Simulation summary

orthorhombic ruthenium titanium oxide RuTiO<sub>4</sub> (Cmmm, #65), on the lattice of ZrTiO4; optB88-vdW; magnetic moment 0.00 μB per atom
tetragonal Mn<sub>3</sub>Al intermetallic (I4/mmm, #139), +2% biaxial strain in the (001) plane; optB86b-vdW; magnetic moment 0.27 μB per atom
cubic lead nickel tungstate (Fm-3m, #225), -1% uniaxial strain along [001]; PBEsol; magnetic moment 0.20 μB per atom
cubic ETO, -1.2% biaxial strain in the (110) plane; PBEsol; magnetic moment 1.36 μB per atom; vs measured: unstrained EuTiO3 (perovskite, slightly tetragonal at low temperature, I4/mcm): saturation moment per atom = 1.346 μB (powder, SQUID magnetometry)